DFT results

When CsIO4 (P4/nbm) is calculated with HSE, the theoretical band gap is 4.43 eV.
We ran HSE on Rb3LaCl6 (R-3c, #167) and found that its theoretical band gap is 6.53 eV.
When ZnNiTe (F-43m, #216) is calculated with HSE, the theoretical band gap is 0.00 eV.
When rock-salt BaS (Fm-3m, #225) (start: r²SCAN) is calculated with GW (G0W0@r2SCAN), the theoretical band gap is 3.87 eV. When BaS (Fm-3m) is measured, the band gap is 3.81 eV (an indirect gap, at an unstated temperature).
We ran r²SCAN on delafossite AgCrO2 and found that its theoretical band gap is 1.61 eV. Experimentally, it has a band gap of 1.68 eV.
When HgReCl6 (R3, #146) is calculated with HSE, the theoretical band gap is 2.49 eV.
We ran HSE06 with spin-orbit coupling on CaLu2Ag2S5 (C2/m, #12) and found that its theoretical band gap is 2.37 eV.
We ran r2SCAN+rVV10 on Li2Mn5As4 (I-42m, #121) and found that its theoretical band gap is 0.63 eV.